EuAuSb (P63/mmc): theory against experiment

Lattice constant a
- calculated, r²SCAN+rVV10: 4.681 Å
- calculated, r²SCAN+D4: 4.687 Å
- calculated, HSE06+D3: 4.647 Å
- calculated, r2SCAN meta-GGA: 4.698 Å
- calculated, LAK: 4.783 Å
- calculated, revPBE: 4.773 Å
- calculated, DFT (PBEsol): 4.666 Å
- calculated, r²SCANh: 4.696 Å
- calculated, PBE0: 4.706 Å
- calculated, AM05: 4.665 Å
- calculated, DFT (PBE): 4.741 Å
- calculated, PBE+D3: 4.702 Å
- calculated, DFT-LDA: 4.624 Å
- calculated, HSE06 hybrid DFT: 4.707 Å
- expt.: 4.669 Å

Band gap
- calculated, HSE06 hybrid DFT: 0.00 eV
- calculated, DFT (PBE): 0.00 eV
- calculated, r²SCAN+rVV10: 0.00 eV
- calculated, r2SCAN meta-GGA: 0.00 eV
- expt.: 0 eV (metallic, no gap)

Volume
- calculated, DFT-LDA: 24.41 Å³/atom
- calculated, r²SCAN+rVV10: 26.23 Å³/atom
- calculated, revPBE: 28.09 Å³/atom
- calculated, DFT (PBE): 27.12 Å³/atom
- calculated, r²SCAN0: 27.36 Å³/atom
- calculated, PBE0: 27.54 Å³/atom
- calculated, PBE+D3: 25.46 Å³/atom
- calculated, B3LYP: 29.41 Å³/atom
- calculated, HSE06 hybrid DFT: 27.57 Å³/atom
- calculated, LAK: 28.5 Å³/atom
- calculated, HSEsol: 26.43 Å³/atom
- calculated, HSE06+D3: 25.35 Å³/atom
- calculated, DFT (PBEsol): 25.35 Å³/atom
- calculated, r2SCAN meta-GGA: 26.92 Å³/atom
- expt.: 26.70 Å³/atom (diffraction)